Simulation summary

| crystal | space group | system | measured | theory | calculated bandgap energy [eV] |
|---|---|---|---|---|---|
| BeCd3Se2Te2 | #25 | on the lattice of BeHg3Se2Te2 | - | hybrid DFT (HSE06) | 1.47 |
| Pb7Se3Te4 | R3m | - | - | hybrid DFT (HSE06) | 0.98 |
| Rb2InBiCl6 | #225 | - | - | DFT (r2SCAN) | 1.21 |
| CuGa2Te4 | Fmm2 | - | - | hybrid DFT (HSE06) | 0.00 |
| SrPbSSe | R3m | on the lattice of SrCaSSe | - | DFT-PBEsol | 1.44 |
| ZrNCl | #129 | on the lattice of UNCl | unstrained ZrNCl (R-3m): band gap = 3.0 eV | hybrid DFT (HSE06) | 3.04 |
| C14H8Se2 | #61 | at 1 GPa | - | r2SCAN+rVV10 | 2.52 |
| NaGaBi | C2/m | +3.6% shear strain between [100] and [010] | - | hybrid DFT (HSE06) | 0.00 |
| Rb2MgBr2Cl2 | #139 | - | - | DFT-PBEsol | 4.29 |
| Sr4Zr3O10 | #139 | +3% uniaxial strain along [100], other dimensions held | - | DFT-PBEsol | 3.09 |
| GaAl4BP6 | #8 | +3% uniaxial strain along [010], other dimensions held | - | DFT (LDA) | 0.99 |
| CdPb4S4Se | #160 | +0.75% uniaxial strain along [11-20] | - | DFT (r2SCAN) | 0.84 |
| SiO2 | #180 | -1.6% uniaxial strain along [0001] | unstrained SiO2 (phase not stated): band gap = 9.0 eV (indirect) | DFT (r2SCAN) | 6.31 |
| LaYScAlO6 | #146 | - | - | DFT-PBEsol | 4.51 |
| C40 TaSi2 | - | - | band gap = 0 eV (a metal, no gap) | MS0 | 0.00 |
| WSiO4 | #109 | I41md order | - | LAK | 0.94 |
| Sc2Hf3N4 | #164 | - | - | AM05 | 0.00 |
| C3H5N9 | #2 | at 3 GPa | - | r2SCAN+D3(BJ)-ATM | 3.31 |
| SnGeO3 | P21/c | - | - | AK13 | 3.27 |
| CsCdCl2Br | #123 | - | - | CAM-B3LYP | 5.27 |
| Nb6AlGa | Pm-3 | - | - | hybrid DFT (HSE06) | 0.00 |
| V5In | #65 | - | - | HISS+SOC | 0.00 |
| B4N2PAs | #156 | - | - | DFT-PBEsol | 0.00 |
| PtPdSi | #38 | +1.5% uniaxial strain along [100] | - | DFT (r2SCAN) | 0.00 |